{"formula": "(112̄0) HfAl₂CdO₆ surface", "sg": "P3̄m1, no. 164", "case": "slab thickness = 3.4 Å", "xc": "HSE06@PBE", "ionization potential [eV]": 7.76}
{"formula": "α-GeSe", "sg": "Pnma", "case": "sheet, 2 layers", "xc": "DFT (LDA)", "ionization potential [eV]": 4.78, "measured": "GeSe (orthorhombic layered, Pnma): ionisation energy = 5.48 eV (XPS)"}
{"formula": "(112̄0) AlGaAsSb surface", "sg": "P3m1, no. 156", "case": "slab thickness = 4.2 Å", "xc": "HSE06@PBE", "ionization potential [eV]": 5.71}
{"formula": "B₂CS", "case": "2D slab", "xc": "HSE06@PBE", "remark": "doubtful", "ionization potential [eV]": 5.32}
{"formula": "(112̄0) LiNbO3-type lithium tantalate surface", "case": "slab thickness = 7.8 Å", "xc": "DFT-HSE06", "ionization potential [eV]": 8.11}
{"formula": "MoSeTe", "sg": "P-3m1", "case": "sheet, 1 layer", "xc": "PBE0@PBE", "remark": "doubtful", "ionization potential [eV]": 6.00}
{"formula": "gallium(II) telluride", "case": "Te_Ga⁰ center (site 2 of 3) in a sheet, simulation box of 36 atoms", "xc": "DFT-PBE", "remark": "doubtful", "ionization potential [eV]": 4.57}
{"formula": "zinc-blende CdS", "sg": "F-43m", "case": "(110) surface, 10.5 Å film", "xc": "HSE06@PBE", "ionization potential [eV]": 6.64, "measured": "CdS (phase not stated): ionisation energy = 6.7 eV (single crystal, (110) face, 1x1 surface)"}
{"formula": "Bi₂As₂Se₃Te₃", "case": "2D slab", "xc": "HSEsol", "remark": "doubtful", "ionization potential [eV]": 6.20}
{"formula": "(0 1 0) AlScLuN₃ surface", "sg": "Imm2, no. 44", "case": "slab thickness = 9.0 Å", "xc": "DFT-HSE06", "ionization potential [eV]": 4.18}
{"formula": "MgCdCl₄", "case": "2D slab", "xc": "DFT (LDA)", "ionization potential [eV]": 8.30}
{"formula": "(0 1 0) lithium metatitanate surface", "sg": "Immm, no. 71", "case": "slab thickness = 5.9 Å", "xc": "DFT-PBEsol", "ionization potential [eV]": 4.93}